First-principles data

alpha-copper(II) nitrate
functional: r²SCAN+U+rVV10
volume: 12.4 A^3/atom
lab value: volume = 12.92 Å³/atom (diffraction)